Crystal, Space group, Case, observed, Theory, Result
Ti6CSe2, P-62m, (10-10) surface, -, DFT-r2SCAN, surface formation energy 1.01 J m-2
monoclinic zirconium(IV) molybdate, C2/c, -, -, "Meep, on r²SCAN with the gap of HSE06", efficiency η of a metalens zone (λ = 532 nm) 42.4 %
Ca5NbN5, Pbcm, -, -, DFT-r2SCAN, "r2SCAN phonon thermal conductivity in the a direction at 300 K from Boltzmann transport theory 4.07 W/m-K; b-axis lattice thermal conductivity at 300 K from the Boltzmann transport equation with r2SCAN 3.70 W/m-K; lattice thermal conductivity along [001] at 300 K obtained by solving the BTE with r2SCAN force constants 5.24 W/m-K; r2SCAN BTE mean free path Λ_50 at 50% thermal conductivity accumulation at 300 K 30.0 nm; average lattice thermal conductivity κ_L at 300 K without isotope scattering (Boltzmann transport equation, r2SCAN) 4.40 W/m-K; four-phonon contribution to the total scattering rate of heat-carrying phonons at 300 K (BTE, r2SCAN) 4.7 %"
Ta4SiB, P4/mcc, -, -, "the Boltzmann equation for a metal (r²SCAN, scaled by Ziman's formula, with PBEsol's spin-orbit correction)", "Ziman resistivity ρ_e-ph at T = 77 K (r²SCAN plus SOC correction, if any) 4.31 μΩ cm"
Zn3BeS4, R3m, -, -, r²SCAN+rVV10, theoretical energy band gap 3.17 eV
Nd2Zn2In3, Cmcm, -, -, DFT-r2SCAN, enthalpy of formation -0.52 eV atom⁻¹
magnesium thioaluminate (MgAl2S4), R-3m, -, "MgAl2S4 (Pnma): optical gap 4.33 eV (at 13 K, by optical absorption, on a single crystal)", HSE06+D3, theoretical energy band gap 2.94 eV
Cu2MgSiSe4, I-42m, -, -, DFT-HSE06, theoretical E_g^dir 2.01 eV
As2Se2S, C2/m, -, As2Se2S (amorphous): refractive index 2.7 (at 1550 nm), "an independent-particle absorption spectrum (r²SCAN, shifted to HSE06's gap)", theoretical absorption onset relative to the band gap 0.11 eV; birefringence at a wavelength of 589 nm 1.123; n(589 nm) 5.12
HfTe4, P21/m, (001) surface, -, DFT-r2SCAN, VBM depth below vacuum 4.60 eV
CaZnO2, Pmc21, -, -, G0W0 with spin-orbit coupling, theoretical energy band gap 4.07 eV
hcp elemental gadolinium, P63/mmc, (20-21) surface, -, DFT-r2SCAN, surface formation energy 0.99 J m-2